When orthorhombic Mg2Zr6N9 (No. 36) is calculated with r2SCAN, the E_form is -1.72 eV atom⁻¹.
We ran r2SCAN on LaCoSi (P4/nmm) and found that its maximum local magnetic moment is 0.84 μ_B, its spontaneous magnetization is 0.00 T, its spin polarization ratio at the Fermi energy (absolute value) is 0.00 % and its energy of the lowest non-ferromagnetic order relative to the ferromagnetic state is -4 meV per magnetic atom.
We ran r2SCAN on orthorhombic Ca3SbN (No. 63) and found that its bulk modulus K is 53 GPa.
When tetragonal AlPS4 (aluminium thiophosphate) (No. 82) is calculated with HSE06+D3, the computed band gap Eg is 3.29 eV.
We ran r2SCAN on B2 VRu (Pm-3m) (no spin) and found that its average volume per atom is 13.3 A^3/atom. In experiments on VRu (Pm-3m), the volume is 13.50 Å³/atom (diffraction).
We ran r2SCAN on Rb2Ta2WTeO12 (C2/m) and found that its rigidity modulus is 94 GPa and its modulus of elasticity in tension is 227 GPa.
We ran r2SCAN+rVV10 on a neutral Bi vacancy in Th5Au2Bi (I4/mcm) and found that its change in net magnetic moment per vacancy is 0.01 μ_B.
When the (0 1 0) surface of orthorhombic RhPO4 (rhodium orthophosphate) (No. 62) is calculated with r2SCAN, the E_surf is 0.75 J/m2.